In the lab, BaCl2 (Pnma) shows a = 7.878, b = 4.731, c = 9.415 Å (diffraction, on the paper's own axes). In the lab, unstrained BaCl2 (Pnma) shows a density of 3.9 g/cm³ (298 K). We ran GGA-PBEsol on orthorhombic BaCl2 (Pnma) (+1.5% biaxial strain in the (100) plane) and found that its a-axis length is 7.669 Å, its lattice constant b is 4.757 Å, its c is 9.500 Å, its density is 3.991 g/cm^3, its average distance from each atom to its closest neighbor is 3.113 Å and its min. Ba–1NN distance is 3.078 Å. When Ga5Al3N8 (Cm, #8) ([001] axis strained uniaxially by +2%) is calculated with GGA-PBEsol, the distance from Ga to its farthest first-shell neighbor is 1.973 Å and the average transverse strain is -0.546 %.